[DFT (r2SCAN)] Mg3Zn3Ga4N8 (magnesium zinc gallium nitride) (C2, monoclinic), lattice parameters set to Mg3Zn3Al4N8 values: average nearest-neighbour interatomic distance = 1.959 Å, average distance from the Ga site to its 4 nearest neighbors = 1.956 Å
[DFT-PBEsol] Ru3Sb4 (ruthenium antimonide) (C2/m, monoclinic), uniaxial strain ε = +2.25% along [010]: largest Sb–ligand distance in the first coordination shell = 2.818 Å, mean lateral strain ε_lat = -0.920 %
[DFT (r2SCAN)] Th2SbO2I (P4mm, tetragonal) (remark: doubtful: it relaxed to a cell whose proportions differ from the given one's by over 8%): calculated minimum direct band gap = 0.368 eV
[MACE-MPA-0 (machine-learned potential)] intermetallic PdAuSn8 (C222, orthorhombic), uniaxial strain ε = -3% along [010]: E(ε) − E(0) = 3.108 meV per atom, uniaxial stress σ (positive in tension) = -1.303 GPa
[RPBE] Ti3Co2NiSi3 (Amm2): electronic DOS in a window of about ±0.2 eV centered on the Fermi energy = 0.776 states/eV per atom
[rev-vdW-DF2] Pb4SSe2Te (Pmm2), -3% biaxial strain in the (001) plane: mean atomic volume = 29 Å³ per atom
[DFT-PBE] cubic indium(III) nitride, uniaxial strain ε = -2% along [111]: mean atomic volume = 16 Å³ per atom [observed: unstrained InN (P63mc): volume = 15.39 Å³/atom (diffraction)]
[DFT (LDA)] Sr3HfTi2O9 (strontium hafnium titanium oxide) (P-3m1, trigonal), biaxially strained by +3% in the (0001) plane: calculated minimum direct band gap = 2.180 eV